r2SCAN predicts that Co4Ni4AsP3 in I4mm (at 5 GPa) has a volume of 11.0 Å³/atom. PET-OMAD-S (machine-learned potential) gives BeZn2S3 in Imm2 (at 9 GPa) a volume of 15.9 Å³/atom. r2SCAN predicts that Sr2Ca2Ru4SiGe3 in I4mm (+1.6% biaxial strain in the (001) plane) has a volume of 22.1 Å³/atom. In experiments on V (Im-3m), the volume is 13.82 Å³/atom (diffraction). HSE06 gives vanadium metal (V) in Pm-3n a volume of 13.3 Å³/atom. r2SCAN gives InAl$_5$P$_3$Bi$_3$ in P3m1 a volume of 26.7 Å³/atom. HISS+SOC predicts that SrNiSO$_6$ in P312 has a volume of 11.1 Å³/atom. PET-OMAD-S (machine-learned potential) predicts that HfMo in Cmm2 has a volume of 17.9 Å³/atom. AM05 predicts that Mo$_2$Al$_3$ in P4/m has a volume of 14.9 Å³/atom. PBEsol predicts that NbIrCu$_4$ in F-43m has a volume of 12.5 Å³/atom. PBEsol gives AuCuGa2O4 in P-6m2 a volume of 11.5 Å³/atom. PET-MAD-S 1.6 (machine-learned potential) gives In$_5$GaN$_2$P$_2$As$_2$ in P1 a volume of 21.6 Å³/atom. In the lab, unstrained TiPd3 (Pm-3m) shows a volume of 13.94 Å³/atom (diffraction). SevenNet-l3i5 (machine-learned potential) predicts that L12 TiPd3 in Pm-3m (+1.5% biaxial strain in the (111) plane) has a volume of 15.4 Å³/atom. HISS gives V2CSn MAX phase in P63/mmc a volume of 13.1 Å³/atom. PBEsol+D3 predicts that NaLiTeO$_4$ in I-4 (remark: doubtful: it relaxed to a cell whose proportions differ from the given one's by over 8%) has a volume of 15.8 Å³/atom. In experiments on unstrained K (Im-3m), the volume is 72.23 Å³/atom (78 K, diffraction). r2SCAN predicts that K in Im-3m (+1% biaxial strain in the (001) plane) has a volume of 76.9 Å³/atom. PET-OMAD-S (machine-learned potential) gives WSe3 in Im-3 a volume of 21.9 Å³/atom. optB88-vdW predicts that AlInN2 in P-4m2 (+1% uniaxial strain along [100]) has a volume of 13.2 Å³/atom. r2SCAN gives RbCdAsF6 in P312 a volume of 19.1 Å³/atom. optB88-vdW predicts that Ag$_2$ZnSiS$_4$ in I-4 has a volume of 21.2 Å³/atom. r2SCAN gives Zr$_3$PdPt$_2$Zn$_3$In$_3$ in Imm2 a volume of 17.9 Å³/atom. AM05 gives Mg$_2$LaScMn$_4$Al$_2$ in C222 a volume of 17.6 Å³/atom. PBEsol gives CuCNO in P6$_3$mc a volume of 11.9 Å³/atom. GFN1-xTB (tight binding) gives Al$_2$PAs in P-4m2 a volume of 21.4 Å³/atom. HSE06 predicts that V$_6$Pd$_2$CuAu in Amm2 (-1% uniaxial strain along [001]) has a volume of 13.7 Å³/atom. B3PW91 gives tetragonal K2MgPbTe4 in #121 a volume of 35.9 Å³/atom. vdW-DF2 predicts that Cs2MoF5 in P4/mmm (remark: not the ground state) has a volume of 24.3 Å³/atom. BLYP predicts that YAl in Pm-3m has a volume of 24.4 Å³/atom. PET-OMAD-S (machine-learned potential) predicts that SnSi$_3$ in P-6m2 has a volume of 23.2 Å³/atom. mBEEF predicts that AuAg in Pmmn has a volume of 17.2 Å³/atom. AM05 gives AuCu5 in P-62m a volume of 12.4 Å³/atom. LDA gives CdGa$_2$GeAs$_4$ in I-42m a volume of 23.3 Å³/atom. LAK predicts that SnGe$_2$Si$_5$ in P-42m (+2% uniaxial strain along [001]) has a volume of 23.4 Å³/atom.